Calculated properties

| formula | space group | functional | result | expt. |
|---|---|---|---|---|
| C15 HfV2 | Fd-3m | PBE | volume 16.4 Å³/atom | volume 16.54 Å³/atom (diffraction) |
| Co4B3 | C2/c | SevenNet-0 (machine-learned potential) | lowest optical phonon at the zone centre (negative if imaginary) 104.9 cm⁻¹ | - |